First-principles data

PBE0 predicts that In2GaAl2As5 (R3m) has a theoretical VBM–CBM gap of 1.66 eV. GW (G0W0 from PBE) predicts that C2 Si1 Zr1 (R3m) (biaxial ε<sub>∥</sub> = +3.6%, (0001) plane) has a theoretical VBM–CBM gap of 1.53 eV. DFT (PBE) gives 10H-zinc(II) sulfide (P6<sub>3</sub>mc) (-1.2% strain applied along the [0001] axis) a theoretical VBM–CBM gap of 2.02 eV. In experiments on unstrained ZnS (phase not stated), the band gap is 3.7 eV (bulk). DFT (PBEsol) predicts that CdI2-type platinum diselenide has a theoretical VBM–CBM gap of 0.00 eV. Measurements on PtSe2 (1T, P-3m1) find a band gap of 0.62 eV (film, bilayer, scanning tunneling spectroscopy). DFT (PBE) predicts that Al1 Ga2 N1 Sb2 (I-4m2) (biaxial ε<sub>∥</sub> = -2%, (110) plane) has a theoretical VBM–CBM gap of 0.00 eV. DFT (PBE) gives CuPt-ordered GaP<sub>0.5</sub>As<sub>0.5</sub> (R3m) a theoretical VBM–CBM gap of 0.72 eV. As measured, GaP0.5As0.5 (alloy, F-43m) has a band gap of 2.0 eV (300 K). HSE06@PBE gives Bi1 Cl6 Cs2 Li1 (P4/mmm) a theoretical VBM–CBM gap of 2.05 eV. PBE+D3 predicts that Al1 B1 N2 (Amm2) (under 2 GPa) has a theoretical VBM–CBM gap of 2.71 eV. DFT (r2SCAN) gives YScAl2N4 (Cmmm) (at 16 GPa) a theoretical VBM–CBM gap of 1.12 eV. DFT-LDA gives Hf1 O6 Pb2 Sn1 (I4mm) (under 6 GPa) a theoretical VBM–CBM gap of 2.37 eV. HSE06@PBE gives a sheet of Bi2Te2Se (-2% biaxial strain in its plane) a theoretical VBM–CBM gap of 1.45 eV. HSEsol gives an atomically thin sheet of tungsten dioxide (WO<sub>2</sub>) a theoretical VBM–CBM gap of 2.05 eV. DFT (PBEsol) predicts that Cu1 Nb1 O3 (R-3c) has a theoretical VBM–CBM gap of 0.34 eV. In the lab, Cu1 Nb1 O3 (monoclinic, C2/m) shows a band gap of 2.0 eV. DFT (PBEsol) predicts that alpha-tellurium dioxide (P4<sub>1</sub>2<sub>1</sub>2) has a theoretical VBM–CBM gap of 2.82 eV. In the lab, it shows an optical gap of 3.5 eV. HSE06@PBE predicts that Ga1 N2 Y1 (Cm) (in the unit cell of InGaN<sub>2</sub>) has a theoretical VBM–CBM gap of 2.99 eV. hybrid DFT (HSE06) gives Ba2FeMoSe6 (I4/m) (remark: doubtful) a theoretical VBM–CBM gap of 0.00 eV. WC predicts that GeSi3 (Pmc21) has a theoretical VBM–CBM gap of 0.15 eV. DFT (PBE) gives Al6 Cu1 Ir1 (P-6m2) (under 6 GPa) a theoretical VBM–CBM gap of 0.00 eV. GW (G0W0 from PBE) gives sphalerite-type cadmium selenide a theoretical VBM–CBM gap of 1.22 eV. Measurements on it find a band gap of 1.7 eV (zincblende, 300 K). DFT (PBE) predicts that Co9 Fe1 Mn1 Pt1 (P3m1) (+2% (0001) biaxial strain, out-of-plane dimension fixed) has a theoretical VBM–CBM gap of 0.00 eV. DFT (PBE) gives Ge2 Ni3 Pd1 Si2 (Pm) (biaxial ε<sub>∥</sub> = -1%, (001) plane) a theoretical VBM–CBM gap of 0.00 eV. DFT (PBEsol) gives sodium hydroxide (NaOH) (Pbcm) a theoretical VBM–CBM gap of 3.36 eV. HSE06@PBE predicts that zinc-blende GaP (F-43m) has a theoretical VBM–CBM gap of 2.22 eV. Measurements on GaP (F-43m) find a band gap of 2.25 eV (zincblende, 300 K). HSE06@PBE predicts that ordered Cd<sub>0.5</sub>Zn<sub>0.5</sub>WO<sub>4</sub> (P2) (+3% strain applied along the [010] axis) has a theoretical VBM–CBM gap of 4.63 eV.